Calculated properties

WS2 (P63/mmc) by PBE+D3(BJ) (remark: without LO-TO splitting) -> top zone-centre optical mode 438 cm-1 [observed: highest zone-centre phonon = 438 cm⁻¹ (at 300 K, by infrared reflectance, on a pressed pellet)]
LiBGeO4 (I-4), +2.4% isotropic strain within the (001) plane by GGA-PBEsol -> strain energy per atom 4.635 meV/atom, mean in-plane stress σ_∥ (positive = tensile) 3.090 GPa
half-Heusler NiScSb by GGA-PBE -> calculated smallest direct gap 1.264 eV
MnAg2Sn (Fm-3m) by r²SCAN+rVV10 -> ΔE_f 0.06 eV atom⁻¹
Y2ScAlN4 (P2/m) by PET-MAD-S 1.6 (machine-learned potential) -> incompressibility 175 GPa
TiW7 (P2/m) by r2SCAN meta-GGA -> mass per unit volume 17.40 g cm⁻³, average nearest-neighbor distance 2.730 Å, unit-cell parameter a 2.766 Å, unit cell dimension b 8.933 Å, c-axis length 5.238 Å, lattice angle β of the conventional cell 100.1 deg
Tl2KVF6 (Fm-3m) by RPBE -> density of states within about 0.2 eV of the Fermi energy 0.750 states/eV per atom, spin polarisation in the vicinity of the Fermi level 100 %, maximum atom-resolved spin moment 1.857 μB
MgZnSiO4 (I2_12_12_1) by SevenNet-l3i5 (machine-learned potential) -> incompressibility 118 GPa
MgCd2SeTe2 (Cm), ε_[010] = -1.5%, uniaxial by GGA-PBEsol (remark: without LO-TO splitting) -> top zone-centre optical mode 280 cm-1
Ga5Al5C6N2 (P3m1) by PBE+D3(BJ) -> calculated E_g 0.74 eV
WP2 (C2/m), ε_[001] = -1.2%, uniaxial by r2SCAN meta-GGA -> calculated E_g 0.00 eV [observed: unstrained WP2 (Cmc21): band gap = 0 eV (a metal, no gap)]
TiSnPt2S8 (C2/m), (001)-plane biaxial strain: +3.6%, cell clamped out of plane by GFN1-xTB (tight binding) (remark: doubtful: it relaxed to a cell whose proportions differ from the given one's by over 8%) -> calculated smallest direct gap 0.533 eV
Hf3P2S3 (P-62m) by RPBE -> density of states within about 0.2 eV of the Fermi energy 0.142 states/eV per atom
GeSiO4 (I-4) by GW (G₀W₀@PBE) -> calculated E_g 7.70 eV
CuZn (Pm-3m), on the lattice of AuZn by r2SCAN meta-GGA (remark: without LO-TO splitting) -> top zone-centre optical mode 108 cm-1
YAl3N4 (Cmmm), +3% isotropic strain within the (001) plane by GGA-PBEsol -> calculated E_g 1.62 eV